Computed values

Crystal	Symmetry	Case	Method	Remark	Result	experiment
Hf3NbO8	P-4m2, tetragonal	biaxially strained by -0.75% in the (001) plane	rev-vdW-DF2	doubtful: the average over energy may be far from the value at the Fermi level itself, and can even change the other way	DOS near EF (about ±0.4 eV) 0.313 states/eV per atom	-
SrHg2InBi	C2/m	-	LAK	doubtful	DOS near EF (about ±0.2 eV) 0.177 states/eV per atom	-
Ir4Ru5	I4/mmm, tetragonal	-	DFT (r2SCAN)	-	ρ 16.90 g/cm³; avg. NN distance rNN 2.688 Å; lattice parameter a 2.699 Å; unit-cell parameter c 34.39 Å; Ir-site bond length averaged over the 12 nearest neighbours 2.713 Å	-
InAl5P2As4	P3m1, trigonal	biaxially strained by -0.5% in the (0001) plane	DFT (PBEsol)	-	strong-absorption onset (α = 10 μm⁻¹) 2.488 eV; reflectance at 589 nm 33.95 %; index of refraction at 589 nm 3.788; imaginary refractive index (589 nm) 0.123; index of refraction at 193 nm 1.183; imaginary refractive index (193 nm) 2.642	-
Zr4Pt4SnGeSi2	Pm, monoclinic	ε = +2.4% along [001], all other strain components zero	evGW@r2SCAN	-	calculated min. direct gap 1.464 eV	-
Ag5GaAs	P4/mmm, tetragonal	-	DFT (r2SCAN)	-	enthalpy of formation 0.08 eV per atom	-
HfTi4N	C2/c, monoclinic	biaxially strained by +3.6% in the (010) plane	DFT (r2SCAN)	-	lattice parameter a 13.74 Å; b-axis length 5.059 Å; unit-cell parameter c 5.891 Å; ρ 6.453 g/cm³; avg. NN distance rNN 2.227 Å; shortest Hf–X distance (X in the first shell) 2.938 Å	-
C2H8BrN	C2/m, monoclinic	-	rVV10	-	calculated energy gap 4.65 eV	-
C4H8N10O8	P-1, triclinic	biaxially strained by -3% in the (001) plane	rVV10	-	elastic strain energy 2.165 meV atom⁻¹; avg. in-plane stress (+ = tension) -1.062 GPa	-
Ti5Te4	I4/m, tetragonal	at 0.5 gigapascals	DFT-LDA	-	volume 20.4 Å³ per atom	Ti5Te4 (I4/m) at ambient pressure: volume 21.65 Å³/atom (diffraction)
AgZrNO	P4/mmm, tetragonal	at 10 gigapascals	DFT (r2SCAN)	-	volume change -4.324 %	-
SrAl2P2	P63/mmc	-	r2SCANh	-	calculated min. direct gap 2.152 eV	-